Computed values

PET-MAD-S 1.6 (machine-learned potential) predicts that NbSiC$_2$ in #156 (remark: without LO-TO splitting) has an ω$_{max}$(Γ) of 826 1/cm.
GW (G₀W₀@PBE) predicts that Sn$_3$GeO$_8$ in #65 has a calculated band gap of 1.75 eV.
HSE06 gives SrTiO3 in P4mm a calculated band gap of 3.29 eV. Experimentally, SrTiO3 (Pm-3m) has a band gap of 3.2 eV (bulk).
SevenNet-0 (machine-learned potential) predicts that CoAl2 in P-3m1 has a mean atomic volume of 13.7 A^3/atom.
PBE predicts that ZrSn$_3$S$_8$ in #166 has an E$_f$ of -0.61 eV per atom.
PBE predicts that Lu$_4$As$_3$P in #221 (remark: doubtful) has a Voigt–Reuss–Hill shear modulus of 48.24 GPa, a VRH-averaged elastic modulus E of 121.8 GPa, a stiffness matrix element C11 of 191.1 GPa, a stiffness matrix element C12 of 32.38 GPa, a stiffness matrix element C44 of 34.15 GPa and a Poisson's ratio (Voigt–Reuss–Hill average) of 0.262.
rSCAN predicts that α-sodium metavanadate (-2% biaxial strain in the (001) plane) has a calculated minimum vertical band gap of 3.489 eV. Measurements on unstrained NaVO3 (C2/c) find a band gap of 3.1 eV (powder, 295 K, diffuse reflectance).
GW (G₀W₀@PBE) gives wurtzite CdTe in P63mc a calculated band gap of 1.28 eV. Measurements on CdTe (P63mc) find a band gap of 1.47 eV (film, UV-Vis absorption).
HSE06 predicts that LaGeNO$_2$ in #24 has a calculated band gap of 1.11 eV.
PBEsol gives CsCuH2O2 in C2 a mean atomic volume of 17.8 A^3/atom.
LAK gives Mg5AgAuZn5 in Pm (-1.5% biaxial strain in the (010) plane) a calculated band gap of 0.00 eV.
PBEsol predicts that SnGe$_3$ in #187 (-2% biaxial strain in the (0001) plane) has a strain-induced change in total energy of 9.747 meV atom⁻¹ and an avg. in-plane stress (+ = tension) of -3.045 GPa.